In experiments on MnP (Pnma), a = 5.251, b = 3.167, c = 5.91 Å (single crystal, 298 K, single-crystal X-ray diffraction, on the paper's own axes) and the density is 5.776 g/cm³ (X-ray). Calculations on orthorhombic MnP (Pnma, no. 62) with GGA-PBEsol yield a unit-cell edge length a of 5.155 Å, a lattice parameter b of 3.090 Å, a unit cell dimension c of 5.809 Å, a density ρ of 6.167 g/cc, a mean nearest-neighbor separation of 2.247 Å and a minimum distance between any two atoms of 2.247 Å.

With GGA-PBEsol, we obtain for tetragonal Ti4CN (I-4m2, no. 119) a unit-cell edge length a of 4.157 Å, a unit cell dimension c of 8.801 Å, a density ρ of 4.748 g/cc, a mean nearest-neighbor separation of 2.056 Å and a minimum distance between any two atoms of 2.045 Å.

With GGA-PBE, we obtain for Ge substituting for Sn in Ba2SnO4 (I4/mmm) (1 in 5) a unit-cell edge length a of 4.189 Å, a unit cell dimension c of 13.39 Å, an avg. dopant–NN distance (6 neighbors) of 1.984 Å and a volumetric strain based on volume per atom of -1.986 %.

With GGA-PBEsol, we obtain for Sb replacing Ge (Sb_{Ge}) in monoclinic ordered Sn0.25Ge0.25Si0.5O2 (C2, no. 5) (1 out of 4) a unit-cell edge length a of 7.257 Å, a lattice parameter b of 7.011 Å, a unit cell dimension c of 7.397 Å, an avg. dopant–NN distance (4 neighbors) of 1.979 Å and a volumetric strain based on volume per atom of 2.150 %.

With r²SCAN, we obtain for O replacing N (O_{N}) (site 2 of 3) in monoclinic Hf3CN2 (P2/m, no. 10) (1 out of 8) a unit-cell edge length a of 5.578 Å, a lattice parameter b of 3.226 Å, a unit cell dimension c of 7.877 Å, an avg. dopant–NN distance (6 neighbors) of 2.337 Å and a volumetric strain based on volume per atom of 0.076 %.

In the lab, HfO2 (Pbca) shows a = 5.06, b = 10.017, c = 5.228 Å (diffraction, on the paper's own axes). In the lab, HfO2 (phase not stated) shows a density of 10.2 g/cm³. With GGA-PBEsol, we obtain for orthorhombic HfO2 (Pbca, no. 61) a unit-cell edge length a of 5.165 Å, a lattice parameter b of 5.273 Å, a unit cell dimension c of 10.12 Å, a density ρ of 10.14 g/cc, a mean nearest-neighbor separation of 2.094 Å and a minimum distance between any two atoms of 2.053 Å.

With GGA-PBEsol, we obtain for hexagonal SnC (P63mc, no. 186) a unit-cell edge length a of 3.551 Å, a unit cell dimension c of 11.61 Å, a density ρ of 6.846 g/cc, a mean nearest-neighbor separation of 2.175 Å and a smallest separation between two non-hydrogen atoms of 2.174 Å.

With GGA-PBEsol, we obtain for trigonal ordered Ga0.75Al0.25P0.5As0.5 (P3m1, no. 156) a unit-cell edge length a of 3.916 Å and a unit cell dimension c of 12.90 Å.